Calculated properties

A neutral Pt monovacancy (site 1 of 5) in Pt5SSe8Te [P3m1, trigonal] (supercell of 45 atoms) was studied in GFN1-xTB (tight binding), where its N(E) within ~0.4 eV of E_F equals 0.357 states/eV per atom. Within r²SCAN, neutral antisite Mo on the Ta sublattice (site 3 of 4) in Mo2NbTa4C7 [Cm, monoclinic] (42-atom supercell, elemental reference states) is found to have an E_form of 1.46 eV. The (110) surface of NbNi2Al [P4/mmm] (17.6 Å film) was studied in HSE06, where its electron work function equals 4.36 eV. Within r²SCAN, Sc3RhNi2SiGe2 [Amm2] is found to have a N(E) within ~0.4 eV of E_F of 0.483 states/eV per atom and a ΔE_mix vs. Amm2 Sc3RhNi2Ge3 and Amm2 Sc3RhNi2Si3 of -23.48 meV per atom. Within HISS, a two-dimensional crystal of RhTeBr [P3m1, trigonal] (3-layer) (remark: doubtful) is found to have a CBM depth below vacuum of 3.86 eV. Bi on the Cu site in delafossite cuprous aluminate [R-3m, rhombohedral] (1 of 13 replaced) was studied in SevenNet-l3i5 (machine-learned potential), where its substitution energy equals 1.46 eV. Ga4PdPt3Y2 [C222, orthorhombic] was studied in HSE06, where its N(E) within ~0.4 eV of E_F equals 0.415 states/eV per atom. boron nitride (BN) [P-6m2, hexagonal] was studied in r²SCAN+rVV10, where its calculated widest band gap in the vicinity of the Fermi level equals 4.863 eV and its calculated HOMO-LUMO gap equals 4.863 eV. Experiment gives BN (P-6m2) an optical gap of 6.04 eV (deep-UV cryogenic micro-photoluminescence of the exciton). The (100) surface plane of SnSrLi2Se4 [I-42m, tetragonal] (d_slab = 3.5 Å) was studied in TASK, where its ionization potential equals 6.19 eV. Within PBEsol, the (101) surface plane of Pd2RhV2 [I4/mmm, tetragonal] (d_slab = 8.0 Å) is found to have a magnetization M of 0.10 μB/atom. Na3AlF6 [P21/c] was studied in r²SCAN, where its cell parameter a equals 5.358 Å, its lattice parameter b equals 5.583 Å and its unit cell dimension c equals 9.364 Å. Experiment gives it a = 5.392, b = 5.601, c = 7.756 Å (monoclinic alpha phase, powder, 5 K, P21/n setting, neutron diffraction, on the paper's own axes). Within HSE06, P on the Ge site (site 3 of 6) in Sn2SiGe3 [P1, triclinic] (1 of 12 replaced) (remark: doubtful) is found to have a substitution energy of 0.29 eV.